Compound & Symmetry & System & experiment & Theory & Remark & Result \\
\hline
Fe4Co3 & I4/mmm & - & - & DFT-PBEsol & - & volume 11.0 Å³/atom \\
Hg2Sn2STe3 & Pmmm & - & - & optB88-vdW & doubtful: it includes the strain energy of another functional's geometry & energy of formation -0.21 eV/atom \\
HfPdCoGa & #216 & - & - & optB88-vdW & doubtful: it includes the strain energy of another functional's geometry & energy of formation -0.53 eV/atom \\
BaFe$_{4}$O$_{7}$ & #176 & +2.25% strain applied along the [1$\bar{1}$00] axis & - & HSE12 & not the ground state & theoretical band gap 3.30 eV \\
Ti$_{4}$RuNiAl$_{6}$ & #44 & - & - & DFT-r2SCAN & - & density 4.765 g/cm³; mean distance to the nearest neighbour 2.715 Å; lattice constant a 3.819 Å; lattice constant b 3.891 Å; lattice constant c 24.07 Å; mean distance from the Ru site to its 12 nearest neighbours 2.763 Å \\
Ir$_{3}$Sn$_{4}$ & #12 & -3.6% strain applied along the [100] axis & - & DFT-PBEsol & - & longest distance from Sn to its first shell of neighbours 2.961 Å; mean transverse strain 1.191 % \\
Bi$_{2}$AlS$_{4}$I & #12 & - & - & PET-MAD-S 1.6 (machine-learned potential) & - & shear modulus (Hill average) 21.39 GPa; Young's modulus (Hill average) 53.12 GPa; Poisson's ratio (Hill average) 0.241; longitudinal speed of sound in a polycrystal 3.358 km/s; transverse speed of sound in a polycrystal 1.960 km/s; elastic Debye temperature 218.2 K \\
tetragonal CsO$_{2}$ & - & (001) biaxial strain, ε = +1.2% & unstrained CsO2 (I4/mmm): volume 24.55 Å³/atom (diffraction) & DFT-r2SCAN & - & volume 23.6 Å³/atom \\
ordered AlAs$_{0.25}$Sb$_{0.75}$ & #121 & - & - & optB88-vdW & - & energy of formation -0.31 eV/atom \\
TaAg & #221 & - & - & PET-OMat-S (machine-learned potential) & - & energy of formation 0.61 eV/atom \\
ZrFe$_{2}$Sn & #225 & constrained to the ZrRu$_{2}$Sn lattice & - & DFT-PBEsol & - & density of states within about 0.2 eV of the Fermi level 1.575 states/eV per atom; mean Fermi velocity 1.831 10⁵ m/s; spin polarisation near the Fermi level -52.33 %; largest spin moment on one atom 1.682 μB \\
Na$_{5}$AgAs$_{2}$ & #166 & - & - & PET-OMat-S+D3(BJ) (machine-learned potential) & - & energy of formation -0.39 eV/atom \\